crystal, symmetry, case, experiment, method, remark, result
YTeCl, P6₃mc, -, -, PW91, -, calculated band gap 1.41 eV
RuNi, P4/mmm, -, -, PW91, -, mean atomic volume 12.4 Å³ per atom
MgZnSiGeO₆, R3, +3% biaxial strain in the (0001) plane, -, DFT (PBEsol), -, CBM effective mass 0.29 mₑ
Ta₂WCN₂, P3m1, -, -, MS2, doubtful: it includes the strain energy of another functional's geometry, formation enthalpy -0.78 eV/atom
TlAsI₄, Cmmm, -, -, DFT (r2SCAN), doubtful: it includes the strain energy of another functional's geometry, formation enthalpy -0.45 eV/atom
ω-elemental tantalum, -, -, -, DFT (r2SCAN), -, mean carrier speed at the Fermi energy 4.864 10⁵ m/s
rutile (titanium(IV) oxide), -, -, "shear modulus = 111 GPa (rutile), Young's modulus = 283 GPa (rutile, ceramic), C11 = 284.2 GPa (rutile, single crystal, 100 K), C12 = 176.6 GPa (rutile), C13 = 147 GPa (rutile, single crystal)", DFT (PBEsol), -, Hill shear modulus 112.1 GPa; VRH Young's modulus 288.9 GPa; elastic constant C11 278.0 GPa; elastic constant C12 195.5 GPa; elastic constant C13 162.1 GPa
Sc4Al3N7, R-3m, "-4.5% biaxial strain in the (0001) plane, other dimensions held", -, DFT (PBEsol), -, strain energy 83.16 meV atom⁻¹; average of the two in-plane principal stresses (tension taken as positive) -32.45 GPa
In₄GaAlP₆, P3m1, -, -, PBE0, -, "calculated direct gap E_g,dir 2.034 eV"
LiCuS₂, Pnnm, -3% biaxial strain in the (010) plane, -, vdW-DF2, -, mean atomic volume 17.9 Å³ per atom
wurtzite gallium mononitride, P6₃mc, +0.5% uniaxial strain along [11-20], unstrained GaN (P63mc): band gap = 3.39 eV (bulk), GW (G0W0 from PBE), -, "calculated direct gap E_g,dir 3.009 eV"
ZnCd₅Te₆, P31m, -2% biaxial strain in the (0001) plane, -, HSEsol, -, "calculated direct gap E_g,dir 1.411 eV"
PdPtGeSi, Pmm2, on the lattice of PdNiGeSi, -, DFT (PBEsol), -, D(E) averaged from about 0.2 eV below to about 0.2 eV above E_F 0.167 states/eV per atom; mean carrier speed at the Fermi energy 8.463 10⁵ m/s
NaMgAs, P4/nmm, at 2 GPa, -, GW (G0W0 from LDA), -, calculated band gap 1.89 eV
TiSn₂SiO₈, P3m1, at 1 GPa, -, PBE+U, -, "calculated direct gap E_g,dir 3.148 eV"
CsCl-type TiRu, -, -2.4% biaxial strain in the (001) plane, -, DFT (PBEsol), -, D(E) averaged from about 0.2 eV below to about 0.2 eV above E_F 0.262 states/eV per atom; mean carrier speed at the Fermi energy 7.110 10⁵ m/s
LaNi₂VO₇, Pmmn, -, -, DFT (r2SCAN), -, "calculated E_g sampled on the k-grid (possibly larger than the full-zone gap, set to 0 when less than 0.1 eV) 0.44 eV"
CaTaFe₄, F4̄3m, -, -, DFT (PBE), -, D(E) averaged from about 0.2 eV below to about 0.2 eV above E_F 0.733 states/eV per atom; spin polarisation in the vicinity of the Fermi level 17.47 %; highest spin moment of any atom 1.772 μ_B
VReS₄, P3̄m1, -, -, DFT (PBE), -, calculated band gap 0.00 eV
zinc-blende scandium(III) nitride, -, -, ScN (Fm-3m): volume = 11.39 Å³/atom (diffraction), rSCAN, -, mean atomic volume 14.3 Å³ per atom
Ge3Si5, Cm, -1.5% uniaxial strain along [100], -, DFT (PBEsol), -, mean atomic volume 20.8 Å³ per atom
MoWRu₄Co₂, P6̄m2, -2% biaxial strain in the (0001) plane, -, DFT (PBE), -, cell length a 2.678 angstrom; c lattice constant 17.24 angstrom; ρ 12.44 g cm⁻³; mean nearest-neighbour distance 2.595 angstrom; shortest Co nearest-neighbour distance 2.567 angstrom; maximum distance from Co to its first-shell neighbors 2.678 angstrom
Ni2PdIn3, Cmmm, at 6 GPa, -, DFT (PBEsol), -, D(E) averaged from about 0.2 eV below to about 0.2 eV above E_F 0.467 states/eV per atom
Ga₂AlN₃, P3m1, -1% biaxial strain in the (0001) plane, -, MACE-MPA-0 (machine-learned potential), -, strain energy 2.898 meV atom⁻¹; average of the two in-plane principal stresses (tension taken as positive) -4.162 GPa